Computed values

## tetragonal BaF6 (space group I4_1/amd)
r²SCAN+rVV10 results
atomic volume: 16.8 Å^3/atom

## inverse perovskite Sr3SbN
HSE06 results
atomic volume: 27.8 Å^3/atom

## CaZnAsI (space group P-3m1)
rev-vdW-DF2 results
atomic volume: 27.3 Å^3/atom

## wurtzite MgS (space group P6_3mc)
r2SCAN results
atomic volume: 22.7 Å^3/atom
measured: MgS (Fm-3m): volume = 17.61 Å³/atom (diffraction)

## orthorhombic Sn2IrRb (space group Cmcm)
r2SCAN results
atomic volume: 28.8 Å^3/atom

## cubic Rh4Ca3Ge4 (space group I-43m)
LDA results
atomic volume: 18.8 Å^3/atom

## CaTi4N5 (space group R-3m)
r2SCAN results
atomic volume: 10.2 Å^3/atom

## tetragonal TaBaN2 (space group P4/nmm)
r2SCAN results
atomic volume: 17.2 Å^3/atom

## cubic Ir6OsSc (space group Fm-3m)
PBEsol results
atomic volume: 14.3 Å^3/atom

## tetragonal Zr2Na2P2O (space group I4/mmm)
r²SCAN+rVV10 results
atomic volume: 19.6 Å^3/atom

## hexagonal PbPtLa (space group P-62m)
r2SCAN results
atomic volume: 25.0 Å^3/atom

## rhombohedral SnNa3S3 (space group R-3)
r²SCAN+rVV10 results
atomic volume: 23.8 Å^3/atom

## cubic TaRbO3
HSE06 results
atomic volume: 13.1 Å^3/atom
measured: TaRbO3 (C2/m): volume = 16.53 Å³/atom (diffraction)

## LiYCSe (space group P21/c)
r²SCAN+rVV10 results
atomic volume: 17.8 Å^3/atom

## spinel MgLu2Se4
r²SCAN+rVV10 results
atomic volume: 26.5 Å^3/atom

## orthorhombic NiCa4N3 (space group Amm2)
r²SCAN+rVV10 results
atomic volume: 18.3 Å^3/atom

## rhombohedral Ag3Cs3Sb2 (space group R-3m)
r²SCAN+rVV10 results
atomic volume: 36.2 Å^3/atom

## rhombohedral Hf2CdN3 (space group R-3m)
r²SCAN+rVV10 results
atomic volume: 14.1 Å^3/atom

## trigonal Mo2PoO8 (space group P3m1)
r²SCAN+D4 results
atomic volume: 14.4 Å^3/atom

## Hg3ZrF6 (space group R-3)
rev-vdW-DF2 results
atomic volume: 18.4 Å^3/atom

## MgAuGa (space group P-62m)
PBEsol results
atomic volume: 17.5 Å^3/atom
measured: volume = 17.62 Å³/atom (296 K, diffraction)

## Ca2OsH6 (space group P-3m1)
r2SCAN results
atomic volume: 10.5 Å^3/atom

## orthorhombic SrCl2O4 (space group Amm2)
r2SCAN results
atomic volume: 16.8 Å^3/atom
measured: SrCl2O4 (Ccce): volume = 16.28 Å³/atom (293 K, diffraction)

## rhombohedral Sc4NaSe5 (space group R-3m)
r²SCAN+rVV10 results
atomic volume: 21.2 Å^3/atom

## cubic Tc3Re (space group Pm-3m)
r2SCAN results
atomic volume: 14.4 Å^3/atom

## tetragonal GaSc2Se2F5 (space group I-4m2)
r2SCAN results
atomic volume: 19.5 Å^3/atom

## Lu(BF4)F2 (space group P21/m)
r2SCAN results
atomic volume: 13.7 Å^3/atom

## orthorhombic ZnRb2H4 (space group Pnma)
r2SCAN results
atomic volume: 18.4 Å^3/atom

## monoclinic Ti6Li2O13 (space group C2/m)
HSE06 results
atomic volume: 12.3 Å^3/atom
measured: volume = 12.32 Å³/atom (diffraction)

## cubic HfTl4Se4 (space group P-43m)
r²SCAN+rVV10 results
atomic volume: 31.8 Å^3/atom
measured: HfTl4Se4 (P-1): volume = 28.61 Å³/atom (296 K, diffraction)

## tetragonal ZnCuCsS2 (space group I-4m2)
r²SCAN+rVV10 results
atomic volume: 21.9 Å^3/atom

## cubic TlHg3 (space group Pm-3m)
r2SCAN results
atomic volume: 27.4 Å^3/atom
measured: volume = 24.72 Å³/atom (diffraction)